First-principles data

crystal & symmetry & case & experimental value & theory & remark & result \\
\hline
rock-salt CaSe & Fm-3m & - & highest zone-centre phonon = 168 cm⁻¹ (single crystal, infrared reflection) & AM05 & without LO-TO splitting & top zone-centre optical mode 176 cm^-1 \\
monoclinic Ba$_{3}$Ta$_{2}$Se$_{9}$ & #14 & - & volume = 28.37 Å³/atom (273 K, diffraction) & GGA-PBE & - & atomic volume 30 Å^3/atom \\
trigonal PtSe$_{2}$ & #164 & - & - & r²SCAN & - & theoretical direct band gap 0.81 eV \\
wolframite InTaO$_{4}$ & - & - & bulk modulus = 179 GPa (wolframite) & RPBE & - & bulk modulus B$_{0}$ 156 GPa \\
Mn3Sn & P63/mmc & - & ordered moment = 3 μB (hexagonal, AB-stacked breathing kagome, for Mn, neutron diffraction) & revPBE & - & Mn spin magnetic moment m$_{s}$ 3.15 Bohr magnetons \\
trirutile NiTa$_{2}$O$_{6}$ & - & - & static permittivity = 25 (ceramic, at microwave frequencies) & revPBE+D3 & D3 may have made this false & ε$_{s}$ 33 \\
rock-salt EuSe & - & - & C44 = 22.8 GPa (cubic, 77 K) & B3LYP & - & C$_{33}$ 94.4 GPa; C$_{44}$ 23.4 GPa; C$_{66}$ 23.4 GPa \\
zinc-blende InAs & F-43m & - & formation enthalpy = -58.6 kJ/mol (298 K) & r²SCAN+rVV10 & - & formation energy per atom -0.4 eV atom⁻¹ \\
monoclinic Hg$_{3}$Se$_{2}$Br$_{2}$ & #12 & - & a = 17.529, b = 9.408, c = 9.775 Å (on the paper's own axes) & HSE & - & cell parameter a 18.175 Å; unit-cell parameter b 9.711 Å; lattice parameter c 10.047 Å; lattice parameter β 91.10 deg \\
rock-salt VO & - & - & - & HSE06+D3 & - & theoretical E$_{gap}$ 3.3 eV \\
zinc-blende GaSb & F-43m & - & zone-centre LO phonon = 233 cm⁻¹ (Raman), zone-centre TO phonon = 230 cm⁻¹ (300 K) & r²SCAN+rVV10, harmonic & - & highest Γ phonon frequency (with NAC) 235 cm^-1; TO phonon wavenumber at the Brillouin zone centre 227 cm^-1 \\
Sc5Sn3 & P63/mcm & - & - & BEEF-vdW & - & net spin moment 0.0 μB per atom \\
pyrite FeS$_{2}$ & - & - & refractive index = 3.07 & BLYP & of the electrons alone, at long wavelengths & refraction index 4.48; linear birefringence 0.000 \\
cassiterite (SnO$_{2}$) & - & single point on the r2SCAN geometry & band gap = 3.47 eV (298 K) & CAM-B3LYP & - & theoretical E$_{gap}$ 5.9 eV \\
famatinite-type Cu$_{3}$SbSe$_{4}$ & - & - & - & AM05 & - & C$_{33}$ 83.6 GPa; C$_{44}$ 30.8 GPa; C$_{66}$ 28.6 GPa \\
Zr$_{2}$SnC MAX phase & - & - & - & vdW-DF2 & - & formation energy per atom -0.6 eV atom⁻¹ \\
Zn3As2 & P42/nmc & - & a = 8.32, c = 11.76 Å (Zn3P2 type) & optB88-vdW & - & cell parameter a 8.433 Å; lattice parameter c 11.897 Å \\
rock-salt CaTe & #225 & - & - & vdW-DF-cx & - & C$_{33}$ 94.4 GPa; C$_{44}$ 18.8 GPa; C$_{66}$ 18.8 GPa \\
AlSb & F-43m & - & a = 6.133 Å & r²SCAN+D4 & - & cell parameter a 6.157 Å \\
monoclinic Hg$_{2}$SO$_{4}$ & #13 & - & formation enthalpy = -740 kJ/mol, or -1.1 eV/atom (298.15 K, CODATA evaluation of measurements) & revPBE & - & formation energy per atom -0.8 eV atom⁻¹ \\
ZrSi2 & Cmcm & - & formation enthalpy = -159 kJ/mol (C49, 298 K) & MACE-MPA-0 (a learned potential that was trained on PBE), at its own relaxed structure and not DFT's & - & formation energy per atom -0.7 eV atom⁻¹ \\
orthorhombic Cr$_{2}$SiO$_{4}$ & #70 & - & - & HSE06+D3 & D3 may have made this false & formation energy per atom -2.5 eV atom⁻¹ \\
Ce15B8N25 & R-3c & on the r2SCAN structure & - & HSE & - & theoretical E$_{gap}$ 0.2 eV \\
wittichenite BiCu$_{3}$S$_{3}$ & - & - & BiCu3S3 (P212121): highest zone-centre phonon = 331 cm⁻¹ (film, Raman) & vdW-DF2 & it relaxed far from the starting structure; without LO-TO splitting & top zone-centre optical mode 347 cm^-1 \\
orthorhombic Ba$_{3}$Dy$_{2}$P$_{4}$S$_{16}$ & #60 & - & volume = 24.72 Å³/atom (293 K, diffraction) & LAK & - & atomic volume 26 Å^3/atom \\
B2 ScIr & Pm-3m & - & a = 3.205 Å (CsCl type) & HSE06+D3 & - & cell parameter a 3.157 Å \\
CsMnBr3 & P63/mmc & - & - & HSE06+D3 & in its own antiferromagnetic order & net spin moment 0.0 μB per atom \\
tetragonal GdAg$_{2}$ & #139 & - & - & r²SCAN & - & crystal cohesive energy 3.50 eV atom⁻¹ \\
Tl3AsSe3 & R3m & on the r2SCAN+rVV10 structure & band gap = 1.3 eV & HISS & - & theoretical direct band gap 1.14 eV \\
orthorhombic LaNi & #63 & - & - & HSE & - & atomic volume 23 Å^3/atom \\
skutterudite LaOs$_{4}$Sb$_{12}$ & - & - & Debye temperature = 270 K (single crystal, calorimetric, relaxation calorimetry) & r²SCAN0 & - & Debye temperature 304 K \\
orthorhombic KV$_{4}$O$_{10}$ & #63 & - & - & vdW-DF2 & without LO-TO splitting & top zone-centre optical mode 1001 cm^-1 \\